First-principles data

Within PBE, TiWSi4 [F222] is found to have a density of states within about 0.2 eV of the Fermi energy of 0.331 states/eV per atom.
Within PBEsol, PtPdSi$_{2}$ [Pmn2$_{1}$, orthorhombic] (applied [001]–[100] shear of +1.12%) is found to have a density of states within about 0.2 eV of the Fermi energy of 0.230 states/eV per atom, a strain-induced change in total energy of 0.530 meV per atom and a τ$_{shear}$ of 1.019 GPa.
Within r²SCAN, bcc W is found to have a density of states within about 0.2 eV of the Fermi energy of 0.393 states/eV per atom and a Fermi-surface average of v$_{F}$ of 8.689 10⁵ m/s.
Within LDA, BiVTe$_{4}$ [P$\bar{6}$m2, hexagonal] is found to have a density of states within about 0.2 eV of the Fermi energy of 0.621 states/eV per atom, a degree of spin polarisation around E$_{F}$ of -26.03 % and a highest spin moment of any atom of 0.989 μ_B.
Within PBEsol, LaBiGa$_{2}$S$_{6}$ [P4/mmm, tetragonal] (at the lattice parameters of LaYGa$_{2}$S$_{6}$) is found to have a density of states within about 0.2 eV of the Fermi energy of 0.248 states/eV per atom.
Al$_{2}$NI [P$\bar{6}$m2, hexagonal] (at the lattice parameters of Ga$_{2}$NI) was studied in LDA, where its density of states within about 0.2 eV of the Fermi energy equals 0.166 states/eV per atom.
Within PBEsol, L10 FeNi [P4/mmm, tetragonal] (-3% [110] uniaxial strain) is found to have a density of states within about 0.2 eV of the Fermi energy of 0.636 states/eV per atom, a Fermi-surface average of v$_{F}$ of 4.495 10⁵ m/s, a degree of spin polarisation around E$_{F}$ of -24.59 %, a highest spin moment of any atom of 2.499 μ_B, a strain-induced change in total energy of 3.711 meV per atom and a tension-positive uniaxial stress of -3.646 GPa. Experimentally, unstrained FeNi (alloy, Fm-3m) has an ordered moment of 2.6 μB (for Fe, neutron diffuse scattering).
Li$_{6}$CS [P$\bar{6}$m2, hexagonal] (+3% biaxial strain parallel to (0001)) was studied in r²SCAN, where its density of states within about 0.2 eV of the Fermi energy equals 0.082 states/eV per atom.
In2AlAsSb2 [P3m1] (+1.6% biaxial strain in the (0001) plane) was studied in r²SCAN+SOC (remark: doubtful), where its density of states within about 0.2 eV of the Fermi energy equals 0.027 states/eV per atom.
Within vdW-DF-C09, WVSe$_{2}$Te$_{2}$ [P$\bar{6}$m2, hexagonal] is found to have a density of states within about 0.2 eV of the Fermi energy of 0.310 states/eV per atom, a degree of spin polarisation around E$_{F}$ of -22.41 % and a highest spin moment of any atom of 0.844 μ_B.
AuSn$_{8}$Sb [C222, orthorhombic] (-2.4% biaxial strain parallel to (001)) was studied in r²SCAN (remark: doubtful: the k-mesh, or the interpolation on it, may be too coarse), where its density of states within about 0.2 eV of the Fermi energy equals 0.457 states/eV per atom.
WMoN$_{2}$ [P3m1, trigonal] (+2% biaxial strain parallel to (10$\bar{1}$0)) was studied in PBEsol, where its density of states within about 0.2 eV of the Fermi energy equals 0.699 states/eV per atom.
Be$_{2}$NiCo [Fm$\bar{3}$m, cubic] was studied in LDA, where its density of states within about 0.2 eV of the Fermi energy equals 0.363 states/eV per atom and its Fermi-surface average of v$_{F}$ equals 5.044 10⁵ m/s.
WCoCuAl [Pmm2, orthorhombic] was studied in r²SCAN, where its density of states within about 0.2 eV of the Fermi energy equals 0.500 states/eV per atom and its Fermi-surface average of v$_{F}$ equals 4.033 10⁵ m/s.
NbZrTi2Si4 [Pmmm] (+2.4% uniaxial strain along [001]) was studied in PBE, where its density of states within about 0.2 eV of the Fermi energy equals 0.507 states/eV per atom.
Within PBEsol, In$_{2}$AlGaN$_{2}$As$_{2}$ [Fmm2, orthorhombic] is found to have a density of states within about 0.2 eV of the Fermi energy of 0.241 states/eV per atom.
Within r²SCAN, LiAl3 [I4/mmm] is found to have a density of states within about 0.2 eV of the Fermi energy of 0.320 states/eV per atom and a Fermi-surface average of v$_{F}$ of 11.17 10⁵ m/s.
W2S3Se [P3m1] was studied in optB88-vdW (remark: doubtful), where its density of states within about 0.2 eV of the Fermi energy equals 0.349 states/eV per atom.
IrAl [P3m1, trigonal] (-1% biaxial strain parallel to (0001)) was studied in r²SCAN, where its density of states within about 0.2 eV of the Fermi energy equals 0.489 states/eV per atom.
Pt$_{2}$Cu$_{3}$Al$_{5}$ [P4/mmm, tetragonal] was studied in PBE (remark: doubtful), where its density of states within about 0.2 eV of the Fermi energy equals 0.296 states/eV per atom.
Within PBEsol, La$_{8}$Te [P$\bar{6}$2m, hexagonal] ((11$\bar{2}$0)-plane biaxial strain: +4.5%, cell clamped out of plane) is found to have a density of states within about 0.2 eV of the Fermi energy of 1.619 states/eV per atom, a strain-induced change in total energy of 28.80 meV per atom and a ⟨σ$_{∥}$⟩ (tension positive) of 2.771 GPa.
Within PW91, MoPt [P$\bar{6}$m2, hexagonal] (at the lattice parameters of MoRu) is found to have a density of states within about 0.2 eV of the Fermi energy of 0.746 states/eV per atom and a Fermi-surface average of v$_{F}$ of 5.783 10⁵ m/s.
Within LDA, Hg6PAs [P-6m2] (at 2 GPa) is found to have a density of states within about 0.2 eV of the Fermi energy of 0.454 states/eV per atom.
full-Heusler CrRu2Al [Fm-3m] was studied in SCAN (remark: not the ground state), where its density of states within about 0.2 eV of the Fermi energy equals 0.862 states/eV per atom, its Fermi-surface average of v$_{F}$ equals 1.897 10⁵ m/s, its degree of spin polarisation around E$_{F}$ equals 84.13 % and its highest spin moment of any atom equals 1.434 μ_B.